| Compound | Space group | Case | Functional | Remark | Result | lab value |
|---|---|---|---|---|---|---|
| orthorhombic IrCuAl2 intermetallic | Cmme | - | rMS-RPBEl | - | density of states within about 0.2 eV of the Fermi level 0.080 states/eV per atom | - |
| Hg2BeSTe2 | I-4m2 | - | PBEsol | - | elastic constant C44 26.66 GPa; Poisson's ratio (Hill average) 0.334; longitudinal speed of sound in a polycrystal 3.331 km/s; transverse speed of sound in a polycrystal 1.662 km/s; elastic Debye temperature 184.8 K | - |
| tetragonal GaNaGeO4 | I-4 | - | MACE-MPA-0 (machine-learned potential) | - | bulk modulus 48 GPa | - |
| cubic chromium indium silicide Cr6InSi | Pm-3 | +2% isotropic strain within the (001) plane | r2SCAN | - | volume 12.8 Å³ per atom | - |
| orthorhombic W3Ti5CN3 | Imm2 | - | r2SCAN | - | volume 12.4 Å³ per atom | - |
| quicklime | - | -2.4% uniaxial deformation along [110] | r2SCAN | - | volume 13.6 Å³ per atom | unstrained CaO (Fm-3m): volume 13.97 Å³/atom (293 K, diffraction) |
| tetragonal ruthenium iron zinc carbide RuFe2ZnC | P4/mmm | +2.4% uniaxial deformation along [001] | MACE-MPA-0 (machine-learned potential) | - | energy relative to the unstrained cell 6.750 meV/atom; uniaxial stress, positive in tension 7.559 GPa | - |
| monoclinic yttrium cadmium silicide Y2Cd3Si2 | C2/m | - | PET-OMat-S (machine-learned potential) | without LO-TO splitting | top optical phonon 405 cm⁻¹ | - |